DFT results

## Nb5VCN5 (space group P3m1)
r²SCAN results
crystal density: 7.799 g cm⁻³
mean nearest-neighbour (NN) spacing: 2.192 Å
a-axis length: 2.941 Å
c: 16.99 Å
average V-site bond length (6 nearest neighbors): 2.133 Å

## IrMo<sub>2</sub> (space group I4/mmm)
r²SCAN results
crystal density: 13.99 g cm⁻³
mean nearest-neighbour (NN) spacing: 2.722 Å
a-axis length: 2.722 Å
c: 12.31 Å
average Ir-site bond length (12 nearest neighbors): 2.734 Å

## SnHfS<sub>2</sub>Se<sub>2</sub> (space group Cm)
r2SCAN+D3(BJ) results
crystal density: 5.851 g cm⁻³
mean nearest-neighbour (NN) spacing: 2.578 Å
average nearest-neighbor distance around Hf (CN = 6): 2.622 Å

## antifluorite dimagnesium carbide, +1.5% biaxial strain in the (001) plane
r²SCAN results
crystal density: 2.450 g cm⁻³
mean nearest-neighbour (NN) spacing: 2.372 Å
shortest bond length from C to its first coordination sphere: 2.372 Å
distance from carbon to the furthest atom in its first coordination sphere: 2.372 Å
lattice strain Δd/d<sub>0</sub> of the (001) planes: 0.047 %
observed: unstrained Mg2C (cubic, Fm-3m): density = 2.503 g/cm³

## NbHfP<sub>2</sub> (space group R3m)
r²SCAN results
crystal density: 8.124 g cm⁻³
mean nearest-neighbour (NN) spacing: 2.540 Å
a-axis length: 3.560 Å
average Hf-site bond length (6 nearest neighbors): 2.598 Å

## ZnCaO<sub>2</sub> (space group I4<sub>1</sub>/amd)
r²SCAN results
crystal density: 4.794 g cm⁻³
mean nearest-neighbour (NN) spacing: 2.080 Å
a-axis length: 4.690 Å
c: 8.656 Å
average Ca-site bond length (6 nearest neighbors): 2.345 Å

## Al<sub>6</sub>Zn<sub>2</sub>Rh (space group P-62m)
r²SCAN results
crystal density: 4.796 g cm⁻³
mean nearest-neighbour (NN) spacing: 2.581 Å
a-axis length: 7.122 Å
c: 3.118 Å
average Rh-site bond length (9 nearest neighbors): 2.577 Å

## PdRh<sub>2</sub>Co (space group I-4m2)
r²SCAN results
crystal density: 11.22 g cm⁻³
mean nearest-neighbour (NN) spacing: 2.681 Å
a-axis length: 3.792 Å
c: 7.642 Å
average Pd-site bond length (12 nearest neighbors): 2.688 Å

## Na<sub>5</sub>HBr<sub>3</sub>F (space group Cm)
r²SCAN results
crystal density: 2.894 g cm⁻³
mean nearest-neighbour (NN) spacing: 2.534 Å
a-axis length: 13.07 Å
b lattice parameter: 3.853 Å
c: 9.653 Å
β angle of the conventional unit cell: 117.8 deg

## molybdenum trisulfide (space group Imma)
PBEsol results
crystal density: 4.298 g cm⁻³
mean nearest-neighbour (NN) spacing: 2.241 Å
a-axis length: 6.765 Å
b lattice parameter: 8.049 Å
c: 5.452 Å
mean first-shell distance ⟨R⟩ for the S site: 2.213 Å

## petříčekite (copper diselenide)
r²SCAN results
crystal density: 6.268 g cm⁻³
mean nearest-neighbour (NN) spacing: 2.412 Å
a-axis length: 5.031 Å
b lattice parameter: 6.196 Å
c: 3.765 Å
mean first-shell distance ⟨R⟩ for the Se site: 2.339 Å
observed: a = 5.103, b = 6.292, c = 3.812 Å (diffraction, on the paper's own axes)

## Hf<sub>4</sub>TiTaSi<sub>4</sub> (space group P4/m)
r²SCAN results
crystal density: 10.24 g cm⁻³
mean nearest-neighbour (NN) spacing: 2.571 Å
a-axis length: 6.796 Å
c: 3.702 Å
average nearest-neighbor distance around Hf (CN = 6): 2.739 Å